Simulation summary

zinc hafnium nitride ZnHfN2 [Pna2_1]
functional: hybrid DFT (HSE06)
calculated energy band gap: 3.65 eV

ordered Cd0.5Zn0.5Se [I-42d]
functional: hybrid DFT (HSE06)
calculated energy band gap: 1.86 eV
lab value: Cd0.5Zn0.5Se (alloy, F-43m): band gap 2.1 eV (experimental value quoted from Adachi's 2009 compilation)

bismuth indium gallium sulfide BiIn2GaS6 [P2_1/m]
functional: r²SCAN+rVV10
calculated energy band gap: 2.22 eV

radium zirconium sulfide Ra2ZrS4 [I4/mmm]
functional: hybrid DFT (HSE06)
calculated energy band gap: 1.52 eV

copper germanide Cu8Ge [Cmcm]
functional: r²SCAN+rVV10
calculated energy band gap: 0.00 eV

Sr3Al2O6 (tristrontium aluminate) [R-3m]
functional: r²SCAN+rVV10
calculated energy band gap: 3.91 eV
lab value: Sr3Al2O6 (Pa-3): band gap 6.3 eV

Zn2SiO4 (zinc silicate) [I-42d]
functional: hybrid DFT (HSE06)
calculated energy band gap: 4.79 eV
lab value: Zn2SiO4 (willemite, R-3): band gap 5.4 eV

Ag2AlBO4 [I-4]
functional: hybrid DFT (HSE06)
calculated energy band gap: 2.48 eV

CsNdS2 [P63/mmc]
functional: hybrid DFT (HSE06)
remark: 4f levels left out
calculated energy band gap: 3.07 eV

copper zinc indium selenide CuZn2InSe4 [I-4]
functional: hybrid DFT (HSE06)
calculated energy band gap: 1.40 eV

Sn(SCN)2 (tin(II) thiocyanate) [P-1]
functional: hybrid DFT (HSE06)
calculated energy band gap: 3.16 eV
lab value: optical gap 3.37 eV (powder, diffuse reflectance)

cobalt nickel boride CoNiB [Fmmm]
functional: DFT (r2SCAN)
calculated energy band gap: 0.00 eV

PtAsBr [P42/mmc]
functional: hybrid DFT (HSE06)
calculated energy band gap: 0.00 eV

Ge3Mg2O8 [P4_332]
functional: hybrid DFT (HSE06)
calculated energy band gap: 5.32 eV

AsS2Sb2 [C2/m]
functional: hybrid DFT (HSE06)
calculated energy band gap: 0.64 eV

calcium lanthanum aluminum oxide CaLaAlO4 [Cmcm]
functional: hybrid DFT (HSE06)
calculated energy band gap: 4.76 eV

thulium cobalt silicide Tm2CoSi2 [C2/m]
functional: DFT (r2SCAN)
remark: 4f levels left out
calculated energy band gap: 0.00 eV

ZnCN2 (zinc cyanamide) [R-3m]
functional: hybrid DFT (HSE06)
calculated energy band gap: 3.43 eV
lab value: ZnCN2 (I-42d): band gap 4.32 eV (indirect gap)

rubidium hafnium fluoride RbHfF5 [Cmce]
functional: hybrid DFT (HSE06)
calculated energy band gap: 9.11 eV

GeS2Sr2Te2 [P2_1/m]
functional: r²SCAN+rVV10
calculated energy band gap: 0.66 eV

CuIn31Te16S32 [Cm], no spin
functional: r²SCAN+rVV10
calculated energy band gap: 0.07 eV

magnesium hafnium oxide MgHf2O5 [Cmcm]
functional: hybrid DFT (HSE06)
calculated energy band gap: 6.44 eV

Ge2MnSe4 [Cc]
functional: hybrid DFT (HSE06)
calculated energy band gap: 2.17 eV

Ge2LiN3 [Cmc2_1]
functional: G0W0 with spin-orbit coupling
calculated energy band gap: 4.78 eV
lab value: band gap 4.16 eV

barium vanadium oxide Ba12V4O19 [P4/m]
functional: hybrid DFT (HSE06)
calculated energy band gap: 0.00 eV

Sr16LaSc31O64 [Cm]
functional: hybrid DFT (HSE06)
calculated energy band gap: 4.46 eV

OS3Zn4 [P-43m]
functional: hybrid DFT (HSE06)
calculated energy band gap: 2.31 eV

silver scandium chloride Ag3ScCl6 [R-3]
functional: r²SCAN+rVV10
calculated energy band gap: 2.75 eV

magnesium mercury cadmium telluride Mg4HgCd11Te16 [I-42m]
functional: HSEsol
calculated energy band gap: 1.78 eV

lutetium mercury oxide Lu2HgO4 [Fd-3m]
functional: hybrid DFT (HSE06)
calculated energy band gap: 2.50 eV

Ba2PN3 [Cmce]
functional: DFT (r2SCAN)
calculated energy band gap: 1.79 eV

Y2Cu16Al intermetallic [R3m]
functional: DFT (r2SCAN)
calculated energy band gap: 0.00 eV